BeCd5Te6 (space group P3m1); rVV10; theoretical smallest direct gap 0.624 eV
Ga$_3$Al$_5$Co$_6$ (space group Pm), Pm ordering, 50% unlike pairs; HSE06 hybrid DFT; density of states within about 0.4 eV of the Fermi level 0.453 states/eV per atom
Al$_2$BiLaO$_6$ (space group P$\bar{3}$m1), in the LaYAl$_2$O$_6$ lattice; evGW0@r²SCAN; onset of strong absorption (10 per μm) 5.501 eV; reflectance at 589 nm 11.50 %; refractive index at 589 nm 2.026; extinction coefficient at 589 nm 0.000; refractive index at 193 nm 2.518; extinction coefficient at 193 nm 0.522
SnInO4 (space group I-4m2), -3.6% biaxial strain in the (110) plane; r²SCAN+rVV10; theoretical band gap 0.00 eV
MoRu3 (space group Pmm2), +1% uniaxial strain along [010]; r2SCAN meta-GGA; longest distance from Ru to its first shell of neighbours 2.761 Å; mean transverse strain -0.240 %
GaIn$_3$P$_4$ (space group Amm2); DFT-LDA; theoretical smallest direct gap 0.384 eV [expt.: In0.75Ga0.25P (P63mc): band gap 1.6 eV (nanostructure, 10 K, photoluminescence assigned to band-to-band emission)]
InAuCuPd (space group Pmmm); r2SCAN meta-GGA; formation energy -0.28 eV/atom
YZrPt6 (space group P4/mmm); HSE06 hybrid DFT; theoretical band gap 0.00 eV